When the (101) facet of FeLiSiO4 (space group Pnma) is calculated with r²SCAN, the E_surf is 1.03 J/m2.

Experimentally, AlGdO3 (Pnma) has a bulk modulus of 191 GPa (orthorhombic perovskite, single crystal, single-crystal XRD). When AlGdO3 perovskite (space group Pnma) is calculated with r²SCAN, the bulk modulus B is 203 GPa.

We ran r²SCAN+U on MoVZn2RbO8 (space group P21/c) and found that its bulk modulus B is 21 GPa.

We ran r²SCAN on Co8Al7 (space group P4/m) and found that its mass per unit volume is 6.43 g/cm³, its energy relative to the most stable decomposition products is 19 meV per atom, its cohesive energy (E_coh) is 4.68 eV atom⁻¹ and its electronic DOS g(EF) is 0.28 per eV per atom.

When the Vac_Te^× defect in Sr5As2Te2 (space group Cmcm) (at the Te-rich extreme) is calculated with r²SCAN+rVV10, the formation energy E_f is 4.31 eV.

As measured, Ag8BaS5 (P21/m) has a volume of 20.58 Å³/atom (diffraction). We ran r²SCAN+rVV10 on Ag8BaS5 (space group P21/m) and found that its atomic volume is 20.4 A^3/atom.

We ran r²SCAN+D4 on Bi3Sb (space group R-3m) and found that its total magnetic moment per atom is 0.00 Bohr magnetons per atom.

When BeCe6O12 (space group R-3) is calculated with GGA-PBEsol, the total magnetic moment per atom is 0.11 Bohr magnetons per atom.

We ran r²SCAN on the (010) facet of FeMnNaO4 (space group Pmmn) (different surface termination) (remark: may be polar) and found that its E_surf is 1.18 J/m2.

We ran r²SCAN on Bi4O7 (space group P-1) and found that its formation energy per atom is -1.20 eV atom⁻¹.

We ran r²SCAN on Au2CuZr6 (space group P-62m) and found that its atomic volume is 20.5 A^3/atom.

When Zr4CuAl7 (space group R-3m) is calculated with r²SCAN, the mass per unit volume is 4.96 g/cm³, the energy relative to the most stable decomposition products is -17 meV per atom, the cohesive energy (E_coh) is 4.92 eV atom⁻¹ and the electronic DOS g(EF) is 0.45 per eV per atom.